Simulation summary

We ran DFT-LDA on Pt2Ge5 in C2/c and found that its bulk modulus is 133 GPa. When Cu16RuMo7O32 in P1 is calculated with r²SCAN, the bulk modulus is 45 GPa. We ran r²SCAN on BiPt2O4 in P-1 and found that its bulk modulus is 115 GPa. We ran r²SCAN on stannite Cu2ZnGeS4 in I-42m and found that its bulk modulus is 83 GPa. When Sr3Ac2Sn4 in P2_1/c is calculated with r2SCAN+rVV10, the bulk modulus is 41 GPa. When CuPt2S4 in P2/m is calculated with r²SCAN, the bulk modulus is 101 GPa. When β-HfB2O5 is calculated with r²SCAN, the bulk modulus is 240 GPa. When HfB2O5 (P21/c) is measured, the bulk modulus is 223 GPa (single crystal, synchrotron single-crystal X-ray diffraction in a diamond anvil cell). We ran r2SCAN+U on monoclinic CuO in C2/c and found that its bulk modulus is 112 GPa. We ran r2SCAN+rVV10 on RbTlS4 in P1 and found that its bulk modulus is 18 GPa. We ran r2SCAN+rVV10 on Cd5SeS4 in Cmc21 and found that its bulk modulus is 61 GPa. When LiNi3Si in Cmcm is calculated with r²SCAN, the bulk modulus is 177 GPa. When GeC6P2H18Cl4 in P21/c is calculated with r2SCAN+rVV10, the bulk modulus is 13 GPa. When La6Rh3Pd in P2_1/m is calculated with r2SCAN+rVV10, the bulk modulus is 49 GPa. We ran r2SCAN+rVV10 on GdTeI in Pmmn and found that its bulk modulus is 21 GPa. We ran r²SCAN on Fe3CoGa in R-3m and found that its bulk modulus is 168 GPa. When sigma-phase Nb2Pt is calculated with r²SCAN, the bulk modulus is 226 GPa.